cubic Ca₃PCl₃ by rSCAN => calculated VBM–CBM gap 2.25 eV
2H-Ag, -3% (0001) biaxial strain, out-of-plane dimension fixed by LDA (VWN) => mean Fermi velocity ⟨v_F⟩ 13.14 10⁵ m/s
Al7InN4P4 in Cm by HSE06 => calculated VBM–CBM gap 1.11 eV
Cu₃SSe₂ in P4/nmm by rev-vdW-DF2 => DOS near E_F (about ±0.4 eV) 0.745 states/eV per atom
WVS2Se2 in P3m1, +3% biaxial strain in the (0001) plane, other dimensions held by r2SCAN+rVV10 => DOS near E_F (about ±0.2 eV) 0.137 states/eV per atom, spin polarisation in the vicinity of the Fermi level 15.41 %, highest spin magnetic moment among all atomic sites 1.145 μB
SnSi₂ in Imma, at 3 gigapascals by revPBE => calculated VBM–CBM gap 0.00 eV
KMnF₃ in P4/mmm, same cell size and shape as KFeF₃ by LDA => net spin moment 0.00 μB/atom
MgCuO₂ in Cm by PBE => net spin moment 0.24 μB/atom
Bi₂O₂Se in I4/mmm, (110) biaxial strain, ε = -0.8% by RPBE => cell volume per atom 20.1 Å3/atom [expt.: unstrained Bi2O2Se (I4/mmm): volume = 18.49 Å³/atom (diffraction)]
Co2PtNi2 in R-3m, +1.6% biaxial strain in the (0001) plane, other dimensions held by EAM (force field) => strain energy per atom 7.411 meV/atom, mean in-plane stress σ_∥ (positive = tensile) 5.968 GPa
Chevrel phase LuMo₆S₈, (0001) biaxial strain, ε = +1.2% by PET-OMat-S (machine-learned potential) => strain energy per atom 2.052 meV/atom, mean in-plane stress σ_∥ (positive = tensile) 1.537 GPa
Al₄PSbAs₂ in I-4, (110) biaxial strain, ε = +0.8% by RPBE => calculated VBM–CBM gap 1.12 eV
ordered W₀.₅Mo₀.₅S₂ in P-6m2, ε_[11-20] = +1%, uniaxial by GFN1-xTB (tight binding) (remark: doubtful: it relaxed to a cell whose proportions differ from the given one's by over 8%) => average electron effective mass 0.84 m_0
Hf8C5 in R-3m by PET-MAD-S 1.6 (machine-learned potential) (remark: without LO-TO splitting) => maximum zone-center phonon frequency (no LO-TO splitting) 639 cm^-1
SrGa₂TiO₆ in R32 by HSE06 => calculated VBM–CBM gap 3.15 eV
GaAlO₃ in R-3, (0001) biaxial strain, ε = +1.5% by PBE => cell volume per atom 9.6 Å3/atom
GaAl₆PAs₆ in Imm2 by GFN1-xTB (tight binding) => lowest zone-center optical phonon frequency (negative if imaginary) 44.09 cm^-1
Li₃AuBr₄ in I4/mmm by PBE => mass density 4.925 g cm⁻³, avg. NN distance r_NN 2.740 Å, lattice parameter a 5.470 Å, c-axis lattice parameter 12.11 Å, average distance from the Br site to the atoms in its nearest-neighbour shell 2.794 Å
Hg₂Zn₂S₃Se in P3m1 by r2SCAN (remark: doubtful: it includes the strain energy of another functional's geometry) => formation energy from the elements -0.52 eV per atom
Cd6S3Se2Te in Cm by PBE+D4 (remark: doubtful: it includes the strain energy of another functional's geometry) => formation energy from the elements -0.63 eV per atom
In₂GaSb₃ in P3m1 by PBEsol (remark: without LO-TO splitting) => maximum zone-center phonon frequency (no LO-TO splitting) 204 cm^-1
In3GaO6 in R3, -1% biaxial strain in the (0001) plane by MACE-MPA-0 (machine-learned potential) => cell volume per atom 12.2 Å3/atom
wurtzite InP in P6₃mc, sheared by +4.5% between the [11-20] and [1-100] axes by GFN1-xTB (tight binding) => strain energy per atom 4.388 meV/atom, shear stress component 1.178 GPa
TiNbCo3Al3 in P-4m2 by PBEsol => DOS near E_F (about ±0.2 eV) 1.014 states/eV per atom, spin polarisation in the vicinity of the Fermi level -6.82 %, highest spin magnetic moment among all atomic sites 0.776 μB
B₄N₃P in Cm, (001) biaxial strain, ε = -0.75% by PET-OMat-S (machine-learned potential) => cell volume per atom 7.3 Å3/atom
Ni₃GeSi₂ in Pm, ε_[001] = -2%, uniaxial by PBEsol (remark: doubtful: the k-mesh, or the interpolation on it, may be too coarse) => strain energy per atom 0.973 meV/atom, uniaxial stress (+ tensile, − compressive) 0.225 GPa
SiSSe in P3m1 by PBE+D3(BJ) => c44 12.28 GPa
BeZnO₂ in Pmn2₁, (001) biaxial strain, ε = -3% by PBE (remark: doubtful) => strain energy per atom 18.51 meV/atom
Ta3NbO10 in Cm by PBEsol => calculated E_g (direct) 1.881 eV
Zr₂CoCuSn₂ in P3m1 by PBE (remark: doubtful) => DOS near E_F (about ±0.2 eV) 0.137 states/eV per atom
SnZrO₃ in R3m by PBE => calculated VBM–CBM gap 2.77 eV
WCrN₂ in P3m1, same cell size and shape as WMoN₂ by PBEsol => net spin moment 0.48 μB/atom